Benchmark for Ba6Cu11F34 (P-1)

Volume
- calculated, r2SCAN+U: 13.51 Å³/atom
- calculated, r²SCAN: 13.55 Å³/atom
- lab: 13.69 Å³/atom (diffraction)